DFT results

1. CsRbAuBr₄ in Pmmm, orthorhombic: MS-PBEl (remark: doubtful: it includes the strain energy of another functional's geometry) E_f -1.1 eV per atom
2. CaBiSe2F in P4/nmm: SevenNet-l3i5 (machine-learned potential) average volume per atom 24 Å³ per atom
3. Nb₄VB₆ in Cmmm, orthorhombic: PBEsol density of states N(E) averaged over approximately EF ± 0.4 eV 0.333 states/eV per atom
4. CsSnI₂Br in Pmmm, orthorhombic: r2SCAN hole effective mass (harmonic mean over directions) 0.311 m_0
5. Ag3Cd2AsO6 in C2/m: r2SCAN ρ_calc 7.074 g/cm^3, mean nearest-neighbor separation 1.987 angstrom, length of lattice vector a 5.596 angstrom, lattice parameter b 9.755 angstrom, unit cell dimension c 6.512 angstrom, conventional unit cell angle β 108.2 degrees
6. CsRbMgCrH6 in P3m1, no spin: r2SCAN+rVV10 average volume per atom 16 Å³ per atom
7. Ca3Ag3SbP2 in P-6, on the lattice of Ca3Ag3AsP2: r2SCAN (remark: without LO-TO splitting) highest-frequency Γ mode without LO–TO splitting 265 cm⁻¹
8. Os₃Pd₄ in C2/m, monoclinic, same cell size and shape as Fe₃Pd₄: r2SCAN density of states N(E) averaged over approximately EF ± 0.2 eV 0.935 states/eV per atom, GH 139.7 GPa, VRH Young's modulus 365.9 GPa, isotropic Poisson ratio (VRH) 0.310, longitudinal wave velocity of the polycrystalline aggregate 5.469 km/s, vt (polycrystal) 2.870 km/s
9. Sr3V2O8 in R-3m, -1.5% biaxial strain in the (0001) plane: HSE06 average volume per atom 14 Å³ per atom; vs lab value: unstrained Sr3V2O8 (R-3m): volume 14.10 Å³/atom (diffraction)
10. C5H5NO in P41212: r2SCAN+rVV10 calculated VBM–CBM gap 3.5 eV
11. Mn₆Fe₃Co₂Ni in Cm, monoclinic, Cm chemical order, 67% hetero-pairs: r2SCAN length of lattice vector a 8.903 angstrom, lattice parameter b 7.300 angstrom, unit cell dimension c 4.268 angstrom, ρ_calc 9.190 g/cm^3, mean nearest-neighbor separation 2.381 angstrom
12. Pb₂SSe, atomically thin sheet, strained -1.6% along both in-plane axes: r2SCAN (remark: doubtful) CBM depth below vacuum 2.6 eV
13. WRu₈ in I4/mmm, tetragonal: BEEF-vdW average volume per atom 14 Å³ per atom
14. BaLi₂HfSe₄ in I4̄2m, tetragonal: M06 calculated minimum direct band gap 4.131 eV
15. HfGeO₄ in I4₁/a, tetragonal, +2.4% (110) biaxial strain: r2SCAN calculated VBM–CBM gap 4.7 eV
16. CaAl₂Se₂S₂ in P4̄, tetragonal: PET-OMat-S (machine-learned potential) lowest q = 0 optical phonon frequency ν_opt (minus sign if imaginary) -31.38 cm⁻¹
17. chalcopyrite CuAlSe₂ in I4̄2d, tetragonal, +1.5% (100) biaxial strain: MS-B86bl average electron effective mass 0.14 m_0
18. MgCdZn2Te4 in P3m1: PET-OMat-S (machine-learned potential) average volume per atom 32 Å³ per atom
19. Ba₂GaNbO₆ in P4/mmm, tetragonal, uniaxial [100] strain of -2.4%, laterally clamped: HSE06 calculated minimum direct band gap 2.540 eV, ΔE vs. the undeformed cell 8.077 meV per atom, uniaxial tensile stress (negative in compression) -8.580 GPa
20. Mn2CuGaN in P4/mmm: PBEsol (remark: not the ground state) E_f -0.2 eV per atom
21. Cu₂ZnGaTe₄ in I4̄, tetragonal, uniaxial [100] strain of -1%: r2SCAN mean lateral strain ε_lat 0.318 %
22. fct CoPt, under biaxial strain of +4.5% in the (001) plane, other dimensions fixed: LDA magnetization M 1.1 μB per atom; vs lab value: unstrained CoPt (P4/mmm): net moment 1.2 μB/atom
23. Sn₂HfS₆, atomically thin sheet: PBEsol IP 6.6 eV
24. CrTa₄NbB₆ in P2/m, monoclinic, same cell size and shape as CrTa₄NbC₆: HISS calculated VBM–CBM gap 0.0 eV
25. ThCu₂P₂ in P3̄m1, trigonal: HSE06 calculated VBM–CBM gap 0.4 eV
26. Sr₂CoGe in R3m, rhombohedral: MACE-MPA-0 (machine-learned potential) average volume per atom 30 Å³ per atom
27. Ni2Co3In3 in P-62m: PBEsol magnetization M 0.5 μB per atom
28. Cd₄SSe₂Te in Amm2, orthorhombic, under an applied pressure of 8 GPa: evGW@r2SCAN calculated minimum direct band gap 1.445 eV
29. TiS₂ in P6₃/mmc, hexagonal: r2SCAN+rVV10 average volume per atom 20 Å³ per atom; vs lab value: TiS2 (C2/m): volume 39.12 Å³/atom (diffraction)
30. C₅H₁₃N₃O₃ in P1̄, triclinic: HSE06+D3(BJ) calculated minimum direct band gap 5.795 eV
31. α-CF₄: PET-OMAD-S+D3(BJ) (machine-learned potential) average volume per atom 15 Å³ per atom; vs lab value: volume 13.28 Å³/atom (diffraction)
32. B₅Al₃PSb₇ in Pmm2, orthorhombic, uniaxial [100] strain of -2.4%, laterally clamped: HSE06 density of states N(E) averaged over approximately EF ± 0.4 eV 0.042 states/eV per atom